crystal & symmetry & system & theory & VRH Poisson's ratio & polycrystalline P-wave velocity [km s⁻¹] & transverse acoustic velocity vT in polycrystalline form [km s⁻¹] & elastic-constant Debye temperature TD [K] & experiment \\
\hline
PbS & Fm-3m & on the lattice of PbSe & PBEsol & 0.211 & 3.253 & 1.969 & 212.5 & unstrained PbS (Fm-3m): Poisson's ratio = 0.267 (isotropic-solid value), longitudinal speed of sound = 3450 m/s (300 K, ultrasonic pulse-echo), Debye temperature = 228 K; unstrained PbS (NaCl type, Fm-3m): transverse speed of sound = 1910 m/s \\
antifluorite Rb2S & - & - & PBEsol & 0.302 & 3.083 & 1.640 & 162.8 & - \\
antifluorite Li2Se & - & - & PBE & 0.190 & 4.923 & 3.046 & 381.1 & - \\
rock-salt CaS & Fm-3m & -1.2% uniaxial strain along [001] & PBEsol & 0.226 & 6.691 & 3.981 & 467.4 & - \\
Be2C & Fm-3m, #225 & - & PBE & 0.087 & 14.38 & 9.669 & 1662 & Poisson's ratio = 0.1 \\
B1 LiCl & - & - & LDA & 0.227 & 5.821 & 3.458 & 458.4 & Poisson's ratio = 0.248 (rock salt, 295 K, Hill average of single-crystal constants, ultrasonic pulse), longitudinal speed of sound = 5.17 km/s (rock salt, 300 K, Hill average of single-crystal constants, ultrasonic pulse), transverse speed of sound = 3.046 km/s (rock salt, 295 K, Hill average of measured single-crystal constants, ultrasonic pulse), Debye temperature = 422 K \\
fcc Ca & Fm-3m & - & PBEsol & 0.305 & 4.192 & 2.219 & 214.8 & Poisson's ratio = 0.31 (fcc, polycrystal, derived from measured elastic moduli), longitudinal speed of sound = 4180 m/s (fcc (A1), 348 K), transverse speed of sound = 2210 m/s (fcc (A1), 348 K), Debye temperature = 230 K (compiled low-temperature limit) \\
villiaumite (NaF) & - & - & PBEsol & 0.235 & 5.747 & 3.383 & 482.3 & Poisson's ratio = 0.24 (cubic, 293 K, polycrystal average from single-crystal data), longitudinal speed of sound = 5.66 km/s (cubic, single crystal, 298 K), transverse speed of sound = 3.34 km/s (rock salt, polycrystal), Debye temperature = 492 K (NaCl structure, from elastic constants, near 0 K) \\
cubic BAs & - & external pressure of 10 GPa & PBEsol & 0.190 & 8.101 & 5.013 & 704.9 & BAs (cubic, F-43m) at ambient pressure: Poisson's ratio = 0.22; BAs (zincblende, F-43m) at ambient pressure: Debye temperature = 800 K \\
half-Heusler AgMgSb & - & - & PBEsol & 0.368 & 3.876 & 1.774 & 210.6 & AgMgSb (I-4c2): transverse speed of sound = 1.715 km/s; AgMgSb (phase not stated): longitudinal speed of sound = 3708 m/s (polycrystal) \\
PtIrMoW & Pmm2, #25 & - & PBEsol & 0.260 & 5.618 & 3.201 & 431.8 & - \\
rock-salt LiBr & Fm-3m, #225 & - & PBEsol & 0.230 & 3.864 & 2.288 & 279.0 & Poisson's ratio = 0.267 (single crystal, 300 K), longitudinal speed of sound = 3.624 km/s (rock salt, 295 K, Hill average of single-crystal elastic constants, ultrasonic pulse), transverse speed of sound = 2.083 km/s (rock salt, 295 K, Hill average of single-crystal elastic constants, ultrasonic pulse), Debye temperature = 340 K \\
B2 CsBr & - & - & AM05 & 0.250 & 2.422 & 1.399 & 135.1 & Poisson's ratio = 0.27 (isotropic value compiled from measured elastic data), longitudinal speed of sound = 2.478 km/s (CsCl type, single crystal, 298 K, Hill average of single-crystal constants, ultrasonic pulse), transverse speed of sound = 1.393 km/s (CsCl structure, polycrystal, derived from elastic constants and density, VRH average), Debye temperature = 151 K (CsCl type, 298 K) \\
B1 BaTe & - & biaxial ε∥ = -2%, (001) plane & PBEsol & 0.282 & 3.407 & 1.877 & 181.4 & - \\
C & Fd-3m, #227 & external pressure of 6 GPa & PBE & 0.079 & 18.11 & 12.25 & 2238 & C (diamond, Fd-3m) at ambient pressure: Poisson's ratio = 0.07 (indenter), longitudinal speed of sound = 18000 m/s, transverse speed of sound = 12300 m/s, Debye temperature = 1860 K \\
half-Heusler LiCdAs & F-43m & - & PET-OMAD-S (machine-learned potential) & 0.255 & 4.012 & 2.300 & 279.3 & - \\
cubic perovskite CdCsF3 & Pm-3m, #221 & - & PBEsol & 0.318 & 4.148 & 2.143 & 273.4 & Poisson's ratio = 0.307 (perovskite (cubic), 298 K, Hill average from single-crystal constants, ultrasonic pulse), longitudinal speed of sound = 4.226 km/s (cubic perovskite, 298 K, Hill average of single-crystal elastic constants, ultrasonic pulse), Debye temperature = 284.2 K (perovskite (cubic), 298 K, from elastic constants, from room-temperature elastic constants, Hill average) \\
Cu3Au-type Cu3Pd & - & - & PBEsol & 0.357 & 5.017 & 2.363 & 344.0 & Cu3Pd (Fm-3m): Debye temperature = 323 K (calorimetric, disordered) \\
altaite (PbTe) & - & - & PBEsol & 0.247 & 3.127 & 1.812 & 185.8 & Poisson's ratio = 0.26, longitudinal speed of sound = 2910 m/s, or 2.91 km/s (rock-salt, ultrasonic), transverse speed of sound = 1610 m/s (rock-salt, ultrasonic), Debye temperature = 127 K (NaCl type, 298 K, diffraction, X-ray Debye-Waller factors) \\
TiSiC2 & P-4m2, #115 & biaxial ε∥ = -2%, (110) plane & PBEsol & 0.369 & 8.714 & 3.965 & 590.3 & - \\
Si & - & - & PET-OMAD-S (machine-learned potential) & 0.258 & 8.176 & 4.671 & 568.8 & Poisson's ratio = 0.23 (substrate), longitudinal speed of sound = 9050 m/s (average value), transverse speed of sound = 5.33 km/s, Debye temperature = 625 K (approximate value) \\
half-Heusler ScPdSb & F-43m & - & PBEsol & 0.301 & 4.971 & 2.652 & 320.9 & - \\
rock-salt KBr & Fm-3m, #225 & - & PBEsol & 0.279 & 3.090 & 1.711 & 173.9 & Poisson's ratio = 0.282 (isotropic average of measured elastic constants), longitudinal speed of sound = 3.08 km/s (at 298 K), transverse speed of sound = 1.685 km/s (NaCl structure, polycrystal, derived from elastic constants and density, VRH average), Debye temperature = 174 K (near absolute zero) \\
cubic SrF2 & - & - & LDA & 0.307 & 5.439 & 2.871 & 386.3 & Poisson's ratio = 0.288 (260 K, Hill average of single-crystal elastic constants), longitudinal speed of sound = 5.228 km/s (260 K, Hill average of single-crystal elastic constants), transverse speed of sound = 2.84 km/s (fluorite, polycrystal), Debye temperature = 380 K (from elastic constants, ultrasonic elastic constants at low temperature) \\